DFT results

PET-OMAD-S (machine-learned potential) run on vacancy-ordered double perovskite Rb2TeBr6 (Fm-3m) finished: volume = 34 Å³ per atom
optB88-vdW run on vacancy-ordered double perovskite cesium platinum iodide, (111) plane strained biaxially by -0.75% finished: volume = 39 Å³ per atom [observed: unstrained Cs2PtI6 (Fm-3m): volume 40.73 Å³/atom (diffraction)]
HSE run on rhombohedral ordered Si0.4Ge0.6 (R3m), 4.5 GPa finished: volume = 21 Å³ per atom
GGA-PBEsol run on Fe2CoNi8 (C2/m) finished: volume = 11 Å³ per atom
r²SCAN run on Ag2CuAl3 (P4/mmm) finished: volume = 15 Å³ per atom
r²SCAN run on orthorhombic Mn-Fe-Pt-Ni compound MnFePt6Ni (Fmm2) finished: volume = 14 Å³ per atom
sX-LDA run on rock-salt barium oxide finished: volume = 20 Å³ per atom
HSE run on trigonal SrRuTeO6 (P312) finished: volume = 14 Å³ per atom
rev-vdW-DF2 run on Nb2SSeTe2 (P3m1) finished: volume = 24 Å³ per atom
SevenNet-0 (machine-learned potential) run on rhombohedral Cr-Fe-Co-Al compound CrFeCo4Al2 (R-3m) finished: volume = 12 Å³ per atom
r²SCAN run on orthorhombic scandium manganese germanide (ScMnGe) (Pnma) (remark: not the ground state) finished: volume = 18 Å³ per atom
GFN1-xTB (tight binding) run on CV2 (P-3m1), -1% biaxial strain in the (11-20) plane finished: volume = 11 Å³ per atom [observed: unstrained CV2 (Pbcn): volume 10.99 Å³/atom (diffraction)]
MACE-MPA-0 (machine-learned potential) run on trigonal Zr3Si5C8 (P3m1) finished: volume = 13 Å³ per atom
EAM (force field) run on tetragonal Co-Cu-Al compound Co2CuAl (P4/mmm) finished: volume = 13 Å³ per atom
r²SCAN run on monoclinic barium aluminum titanium oxide (BaAl2TiO6) (P21/c), 2.5 GPa finished: volume = 12 Å³ per atom
r²SCAN run on monoclinic molybdenum arsenide (Mo2As3) (C2/m), uniaxially strained by -2% along [001] finished: volume = 17 Å³ per atom
LDA run on rhombohedral tantalum disulfide (R-3m), 2 GPa finished: volume = 18 Å³ per atom [observed: TaS2 (Fmm2) at ambient pressure: volume 35.06 Å³/atom (diffraction)]
MACE-MPA-0 (machine-learned potential) run on Sr3Sc2O7 (I4/mmm) finished: volume = 15 Å³ per atom
r²SCAN run on hexagonal Y-Au-Cd compound Y3Au2Cd3 (P-62m) finished: volume = 24 Å³ per atom
r²SCAN run on orthorhombic Ca-La-Co-Bi compound CaLa2CoBi (Imma), (001) plane strained biaxially by +1% finished: volume = 30 Å³ per atom
rev-vdW-DF2 run on Hf4ZrSe5Te5 (P3m1) finished: volume = 27 Å³ per atom
r²SCAN run on orthorhombic cesium rubidium manganese fluoride (CsRbMnF5) (Pmmm) finished: volume = 20 Å³ per atom
PET-MAD-S 1.6 (machine-learned potential) run on monoclinic potassium actinium bismuth selenide (K2AcBiSe4) (P2/m) finished: volume = 33 Å³ per atom
r2SCAN+rVV10 run on cubic U-Ni-Al compound UNi4Al (F-43m), (001) plane strained biaxially by +3% finished: volume = 13 Å³ per atom
r²SCAN run on tetragonal Ni-Cu compound NiCu4 (P42/m), 12 GPa finished: volume = 11 Å³ per atom
r²SCAN run on tetragonal Ba-Pt-Pb compound BaPtPb3 (I4mm) finished: volume = 30 Å³ per atom
OFR2 run on In3GaN2As2 (Pmm2) finished: volume = 20 Å³ per atom
r2SCAN+D3(BJ) run on monoclinic C2H9N4O4P (Cc), 1 GPa finished: volume = 8 Å³ per atom [observed: C2H9N4O4P (Cc) at ambient pressure: volume 9.31 Å³/atom (293 K, diffraction)]
PET-MAD-S 1.6 (machine-learned potential) run on monoclinic Lu2C3N6 (C2/m) finished: volume = 12 Å³ per atom [observed: Lu2C3N6 (R32): volume 15.16 Å³/atom (293 K, diffraction)]
r²SCAN run on InGa2Al3As6 (P3m1), +0.8% uniaxial strain along [11-20] finished: volume = 24 Å³ per atom
GGA-PBEsol run on monoclinic Ba5BiAsO2 (Cm) finished: volume = 32 Å³ per atom
r²SCAN run on Ag2ZnSiS2Te2 (Cm) finished: volume = 25 Å³ per atom